First-principles data

Crystal & Symmetry & System & Functional & Remark & Average volume per atom [Å³/atom] & lab value \\
\hline
NbCo3Al2 & P4/mmm & - & r2SCAN & - & 12.1 & - \\
Ni$_{3}$Ge & P6$_{3}$/mmc, No. 194 & uniaxially strained by +2.4% along [1$\bar{1}$00] & HSE06 & - & 11.1 & - \\
WGe$_{2}$ & I4/mmm, No. 139 & uniaxially strained by -0.5% along [110] & optB88-vdW & - & 15.8 & - \\
RuRhGa2 & Fm-3m & - & LAK & - & 14.1 & - \\
Li$_{2}$CdSnTeSe$_{3}$ & Cm, No. 8 & - & HSE06 & - & 27.7 & - \\
CsLaTe$_{2}$ & R3m, No. 160 & uniaxially strained by -1.2% along [11$\bar{2}$0] & HSE06 & - & 43.5 & - \\
Ru4CoAl5 & P4/mmm & - & optB88-vdW & - & 13.2 & - \\
TiTa$_{2}$NbC$_{4}$ & Pmm2, No. 25 & - & optPBE-vdW & - & 11.1 & - \\
Heusler TiFe$_{2}$Sn & - & - & HSE06 & - & 13.3 & volume 13.96 Å³/atom (diffraction) \\
PbSn & P-6m2 & - & r2SCAN & - & 38.6 & - \\
Hf$_{2}$PtPd & Amm2, No. 38 & - & HISS & - & 18.5 & - \\
VSn & Cmmm, No. 65 & - & PET-MAD-S 1.6 (machine-learned potential) & - & 19.8 & - \\
K$_{4}$SeS$_{5}$ & Cm, No. 8 & - & PET-MAD-S 1.6 (machine-learned potential) & - & 27.7 & - \\
ZrPdAl$_{2}$ & Cmcm, No. 63 & - & PBEsol & - & 16.8 & - \\
PbSeS & Ima2, No. 46 & - & PBEsol & - & 24.5 & - \\
MgPbSn2Te4 & P2/m & +3% biaxial strain in the (001) plane & SCAN & - & 32.2 & - \\
Sr2IrRuFe2Sn4 & C222 & - & r2SCAN & doubtful & 22.6 & - \\
GeSc$_{2}$STe$_{3}$ & R3m, No. 160 & +0.5% equibiaxial strain in (0001) & rVV10 & - & 27.3 & - \\
HfTiP & P$\bar{6}$2m, No. 189 & - & BEEF-vdW & - & 16.0 & - \\
ZrCu$_{2}$Ga & P6$_{3}$/mmc, No. 194 & - & r²SCAN+SOC & - & 15.1 & - \\
InGaPSb & P3m1, No. 156 & - & r²SCAN+D3(BJ) & - & 26.8 & - \\
Cu$_{3}$GaS$_{4}$ & I$\bar{4}$2m, No. 121 & - & r2SCAN & - & 17.9 & - \\
SrAs$_{2}$SeS$_{3}$ & P1, No. 1 & - & r2SCAN & - & 27.8 & - \\
IrAl$_{2}$ & P$\bar{6}$2m, No. 189 & - & LDA & - & 14.1 & - \\
BiSbAs2 & R3m & +0.5% uniaxial strain along [1-100] & LDA & - & 26.7 & - \\
SnHfGe$_{2}$ & P3m1, No. 156 & - & r2SCAN & - & 28.5 & - \\
LaW$_{2}$Si$_{2}$C & P4/mmm, No. 123 & - & PET-OMAD-S (machine-learned potential) & - & 16.1 & - \\
LuHf$_{2}$NbO$_{8}$ & I$\bar{4}$, No. 82 & - & r2SCAN & - & 11.4 & - \\
In2STe2 & I41md & - & MACE-MPA-0 (machine-learned potential) & - & 42.1 & - \\
Zr3Al3Si2C4 & P-3m1 & - & AM05 & - & 13.4 & - \\
HfSi & P6$_{3}$/mmc, No. 194 & - & PBEsol & - & 23.2 & HfSi (Pnma): volume 16.97 Å³/atom (diffraction) \\
rutile SnO$_{2}$ & P4$_{2}$/mnm, No. 136 & -2.4% equibiaxial strain in (100) & rigid-ion Morse (force field) & - & 11.7 & unstrained SnO2 (P42/mnm): volume 11.91 Å³/atom (diffraction) \\